Simulation summary

r2SCAN run on ScGa(BO3)2 [R-3] finished: density ρ = 4.16 g cm⁻³, energy relative to the most stable decomposition products = -1 meV atom⁻¹, atomization energy per atom = 6.44 eV/atom
r2SCAN run on Hf4Al3 [P6/mmm] finished: ΔHf = -0.45 eV/atom
r2SCAN run on MgZrSe2 [P63/mmc] finished: density ρ = 5.60 g cm⁻³, energy relative to the most stable decomposition products = 82 meV atom⁻¹, atomization energy per atom = 4.55 eV/atom
r2SCAN run on LiCo2Se2 [P-4m2] (remark: the magnetic order is undecided) finished: total magnetic moment per atom = 0.00 Bohr magnetons per atom
r2SCAN run on ScCuSi [P-62m] finished: density ρ = 4.90 g cm⁻³, energy relative to the most stable decomposition products = -46 meV atom⁻¹, atomization energy per atom = 4.89 eV/atom, Fermi-level density of states = 0.16 per eV per atom; vs measured: density 4.85 g/cm³ (Fe2P type, X-ray density, X-ray powder diffraction)
r2SCAN run on Na2Sn2Sb [P-1] finished: volume per atom = 32.7 A^3/atom
DD-r2SCANH with spin-orbit coupling run on KIOF4 [P1] finished: computed bandgap energy = 9.48 eV
r2SCAN run on OsSi2AsP3 [Cmc21] finished: total magnetic moment per atom = 0.00 Bohr magnetons per atom
r2SCAN run on MgRu5Sn4 [R-3m] finished: total magnetic moment per atom = 0.00 Bohr magnetons per atom
r2SCAN+U run on CoThBr6 [R-3] finished: volume per atom = 31.6 A^3/atom
PBE run on Sr2MnReO6 [I4/mmm] finished: total magnetic moment per atom = 0.23 Bohr magnetons per atom; vs measured: Sr2MnReO6 (double perovskite, P21/c): saturation moment per atom 0.28 μB (4.2 K, at 5 T)
r2SCAN+U+rVV10 run on TiIBr2 [C2/m] finished: total magnetic moment per atom = 0.00 Bohr magnetons per atom
r2SCAN run on Li3SbS4 [P-43m] finished: total magnetic moment per atom = 0.00 Bohr magnetons per atom
r2SCAN+rVV10 run on Ni2MnS3 [P-3m1] finished: largest local moment = 3.67 μB, saturation magnetisation μ_0M_s = 0.00 T, magnitude of the spin polarization at the Fermi level = 0.0 %, energy change from FM to the most stable non-FM ordering = -61 meV per magnetic atom
r2SCAN run on ScCoGa [Pnma] finished: transport spin polarization for the optimal current direction = 16 %, maximum altermagnetic splitting ΔE_max = 0.31 eV, average altermagnetic spin splitting = 0.044 eV, energy by which the lowest altermagnetic ordering is favored over its best non-AM competitor = 53.8 meV per magnetic atom
r2SCAN run on Co7Mo9N16 [P-3m1] finished: ΔHf = -0.36 eV/atom
the RPA on formation and cohesion (on PBEsol's orbitals) run on ScPt2Si [Cmcm] finished: RPA formation energy = -1.16 eV/atom
HSEsol run on Cu2CdHfTe4 [P-42m] finished: ΔHf = -0.56 eV/atom
r2SCAN+rVV10 run on KHoBeF6 [P21/m] (remark: 4f moments left out) finished: total magnetic moment per atom = 0.00 Bohr magnetons per atom
r2SCAN+rVV10 run on CsIF [I4/mmm] finished: total magnetic moment per atom = 0.00 Bohr magnetons per atom
HSE06 run on Lu2BiO3F3 [Imm2] finished: volume per atom = 13.6 A^3/atom
r2SCAN run on Zr4Co4Si7 [I4/mmm] finished: ΔHf = -0.77 eV/atom
PBE run on pilsenite (Bi4Te3) [R-3m] finished: total magnetic moment per atom = 0.00 Bohr magnetons per atom
r2SCAN run on Lu3PtAg2Al3 [P-62m] finished: total magnetic moment per atom = 0.00 Bohr magnetons per atom
r2SCAN+rVV10 run on Hg5O3Br [P-1] finished: volume per atom = 19.9 A^3/atom
r2SCAN run on Pr8Ru4I3 [R-3m] (remark: 4f moments left out) finished: total magnetic moment per atom = 0.00 Bohr magnetons per atom
PBE run on barytocalcite Ba0.5Ca0.5CO3 finished: density ρ = 3.56 g cm⁻³, energy relative to the most stable decomposition products = 6 meV atom⁻¹, atomization energy per atom = 6.10 eV/atom; vs measured: density 3.65 g/cm³ (barytocalcite, calculated from X-ray cell)
r2SCAN run on Li2Ti2O5 [C2/m] finished: total magnetic moment per atom = 0.00 Bohr magnetons per atom
r2SCAN run on TaRhSn [P63mc] finished: ΔHf = -0.30 eV/atom
HSEsol run on BiCuTeBr2 [P-3m1] finished: computed bandgap energy = 1.55 eV
r2SCAN run on LiRhSn4 [I4/mcm] finished: volume per atom = 20.9 A^3/atom; vs measured: volume 20.55 Å³/atom (diffraction)
r2SCAN+rVV10 run on OsF4 [Fdd2] (remark: the magnetic order is undecided) finished: total magnetic moment per atom = 0.40 Bohr magnetons per atom